Computed values

- tetragonal SnZnCuAgSe4 (I-4), CB electrons: HSE06 with spin–orbit coupling Seebeck coefficient α for a doping density of 1e+18/cm³ at 300 K -207 uV/K, Seebeck coefficient α for a doping density of 1e+19/cm³ at 300 K -70 uV/K, Seebeck coefficient α for a doping density of 1e+20/cm³ at 300 K -42 uV/K
- monoclinic Sr2ZnO6H6 (P21/c), CB electrons: r²SCAN with spin–orbit coupling Seebeck coefficient α for a doping density of 1e+18/cm³ at 600 K -470 uV/K, Seebeck coefficient α for a doping density of 1e+19/cm³ at 600 K -275 uV/K, Seebeck coefficient α for a doping density of 1e+20/cm³ at 600 K -107 uV/K
- C54 Al2Ru: r²SCAN average Ru vibrational frequency ω_av 193 cm⁻¹, average Al vibrational frequency ω_av 316 cm⁻¹
- cubic Ga3Na4Ge3O12Cl (P-43n): HSE06 high-frequency dielectric constant ε_∞ 2.41, refractive index 1.55, optical anisotropy Δn 0.000, electronic zero-frequency reflectivity R(0) 0.047, optical polarizability 28.9 Å³ per formula unit
- tetragonal V5RuSi2 (vanadium ruthenium silicide) (P-4m2): r²SCAN ħω_p,a 2.8 eV, ħω_p,c 3.4 eV
- monoclinic K2SiO2N2H4 (P21/c), CB electrons: HSE06 with spin–orbit coupling max. power factor/τ (T = 300 K) 2.9 ×10¹⁰ W/(m K² s), max. power factor/τ (T = 600 K) 8.0 ×10¹⁰ W/(m K² s), max. power factor/τ (T = 900 K) 15 ×10¹⁰ W/(m K² s)
- cubic Ti4P3 (titanium phosphide) (I-43d): r²SCAN atomic volume 14.5 Å3/atom [observed: volume 14.65 Å³/atom (diffraction)]
- orthorhombic Ca3Mg4Ga4 intermetallic (Immm): r²SCAN ρ (I ∥ a) at 300 K 31 micro-ohm cm, resistivity ρ_b at T = 300 K 31 micro-ohm cm, ρ_c(300 K) 40 micro-ohm cm
- tetragonal CaZrV2O8 (calcium zirconium vanadium oxide) (I-4m2): r²SCAN calculated band gap E_g 2.89 eV
- orthorhombic InSbS3 (Pnma): r²SCAN hole Fröhlich mass 1.1 m0, Fröhlich-model mass m* of conduction electrons 0.61 m0
- rhombohedral MgZnS2 (magnesium zinc sulfide) (R3m): r²SCAN position of the strongest Raman peak 78 cm⁻¹, area percentage of the strongest Raman peak 66, Raman efficiency of the strongest peak 61 ×10⁻⁹ per cm per sr, sum of the scattering efficiencies of all Raman lines 93 ×10⁻⁹ per cm per sr, directionally averaged high-frequency permittivity 4.56
- YF3 (Cmcm), electrons: r²SCAN with spin–orbit coupling Seebeck coefficient α for a doping density of 1e+18/cm³ at 900 K -724 uV/K, Seebeck coefficient α for a doping density of 1e+19/cm³ at 900 K -526 uV/K, Seebeck coefficient α for a doping density of 1e+20/cm³ at 900 K -332 uV/K, Seebeck coefficient α for a doping density of 1e+21/cm³ at 900 K -166 uV/K
- anti-Ruddlesden-Popper Bi2Ba4O: r²SCAN with spin–orbit coupling (remark: The undoped crystal's own electrons and holes change the coefficient by 10 μV/K or more up to 10¹⁸ per cm³ at 600 K and up to 10¹⁹ at 900 K, and the second set's often at heavier doping and lower temperature too. Those values hang on the gap, and on giving electrons and holes the same relaxation time. r2SCAN usually makes a gap too narrow. HSE06 gives these bands a gap of 0.48 eV) undoped conductivity σ divided by scattering time τ at 300 K 0.0010 ×10¹⁸ per Ω m s, undoped conductivity σ divided by scattering time τ at 600 K 0.087 ×10¹⁸ per Ω m s, undoped conductivity σ divided by scattering time τ at 900 K 0.48 ×10¹⁸ per Ω m s
- tetragonal WOCl3 (P42/mnm): r²SCAN+U+rVV10 (remark: has imaginary modes; without LO-TO splitting) highest optical phonon frequency at Γ 470 cm⁻¹
- chalcopyrite ZnSiAs2: r²SCAN with spin–orbit coupling intrinsic carrier concentration n_i at T = 900 K 1.4e+16 per cm³
- monoclinic InS (indium sulfide) (C2/m): r²SCAN+rVV10 square root of the per-axis mean-square displacement (MSD) of In at 298 K 0.116 angstrom, square root of the per-axis mean-square displacement (MSD) of S at 298 K 0.108 angstrom
- tetragonal YPdAuSi2 (yttrium palladium gold silicide) (I-4m2): r²SCAN electron-phonon resistivity at 300 K 13.0 micro-ohm cm
- tetragonal Mg2HgCdS4 (magnesium mercury cadmium sulfide) (I-42m), hole carriers: r²SCAN with spin–orbit coupling Seebeck coefficient α for a doping density of 1e+18/cm³ at 300 K 592 uV/K, Seebeck coefficient α for a doping density of 1e+19/cm³ at 300 K 396 uV/K, Seebeck coefficient α for a doping density of 1e+20/cm³ at 300 K 210 uV/K, Seebeck coefficient α for a doping density of 1e+21/cm³ at 300 K 86 uV/K
- Ga3O3(PO4) (R3m), at 600 K: r²SCAN upper cut-off frequency enclosing 50% of the integrated spectral thermal conductivity κ(ω) 72 cm⁻¹, upper cut-off frequency enclosing 90% of the integrated spectral thermal conductivity κ(ω) 234 cm⁻¹
- 2H-GaAs: r²SCAN with spin–orbit coupling (remark: The undoped crystal's own electrons and holes change the coefficient by 10 μV/K or more up to 10¹⁸ per cm³ at 900 K, and the second set's often at heavier doping and lower temperature too. Those values hang on the gap, and on giving electrons and holes the same relaxation time. r2SCAN usually makes a gap too narrow. HSE06 gives these bands a gap of 1.23 eV) intrinsic carrier concentration n_i at T = 600 K 1.7e+15 per cm³, intrinsic carrier concentration n_i at T = 900 K 7.8e+16 per cm³
- C8H10O8P2U (P21/c), at 300 K: r²SCAN+rVV10 grain-interior phonon thermal conductivity parallel to a at 100 nm grain size 1.2 W/m-K, single-grain lattice thermal conductivity κ_l (b axis, 100 nm grain) 1.1 W/m-K, c-axis lattice thermal conductivity of a single 100 nm grain 0.91 W/m-K
- rhombohedral BaMg2P2O8 (R-3), hole carriers: r²SCAN with spin–orbit coupling Seebeck coefficient α for a doping density of 1e+18/cm³ at 900 K 845 uV/K, Seebeck coefficient α for a doping density of 1e+19/cm³ at 900 K 647 uV/K, Seebeck coefficient α for a doping density of 1e+20/cm³ at 900 K 449 uV/K, Seebeck coefficient α for a doping density of 1e+21/cm³ at 900 K 251 uV/K
- Rb3ScF6 (Fm-3m): HSE06 high-frequency dielectric constant ε_∞ 1.98, refractive index 1.41, optical anisotropy Δn 0.000, electronic zero-frequency reflectivity R(0) 0.029, optical polarizability 11.7 Å³ per formula unit
- monoclinic AgTaP2O8 (C2/m), O 1s XPS peak, reference: IrO2, in space group 136: r²SCAN binding energy relative to the valence band maximum 530.60 eV, core-level binding energy shift 0.60 eV, initial-state CLS -1.91 eV, final-state part of the XPS binding energy shift 2.51 eV
- orthorhombic InGaS3 (indium gallium sulfide) (Cmc21), evaluated at temperature T = 300 K: r²SCAN+rVV10 third-order force as a percentage of the second-order force for classical thermal displacements 18, percentage share of four-phonon interactions in the scattering of heat-conducting phonons 5, coherence contribution to lattice thermal conductivity in percent 2
- monoclinic Cr2Ti2O7 (chromium titanium oxide) (C2/m): r²SCAN+U (remark: has imaginary modes; without LO-TO splitting) highest optical phonon frequency at Γ 955 cm⁻¹
- RbFeF4 (Pbcm): r²SCAN+U and HSE06 highest polar longitudinal optical phonon frequency 652 cm⁻¹
- rhombohedral CoGeB2O6 (R-3): r²SCAN+U atomic volume 8.8 Å3/atom
- A15 AuZr3: r²SCAN frequency of the highest phonon mode 234 cm⁻¹, average phonon frequency 129 cm⁻¹, Debye temperature from the mean phonon frequency 247 K, widest phononic band gap 0 cm⁻¹, zero-point energy (ZPE) 24.0 meV atom⁻¹, specific heat c_v at 298 K 0.205 J/g·K
- half-Heusler BiPdLa, evaluated at temperature T = 600 K: r²SCAN+rVV10 median heat-carrier MFP 9.7 nm, median group velocity of heat-carrying phonons 1.8 km s⁻¹, median lifetime of heat-carrying phonons 4.4 ps
- delafossite LuAgO2 (R-3m): r²SCAN highest polar longitudinal optical phonon frequency 639 cm⁻¹
- rhombohedral Bi2GeSe4 (R-3m), hole carriers: HSE06 with spin–orbit coupling Seebeck coefficient α for a doping density of 1e+18/cm³ at 900 K 63 uV/K, Seebeck coefficient α for a doping density of 1e+19/cm³ at 900 K 323 uV/K, Seebeck coefficient α for a doping density of 1e+20/cm³ at 900 K 300 uV/K, Seebeck coefficient α for a doping density of 1e+21/cm³ at 900 K 144 uV/K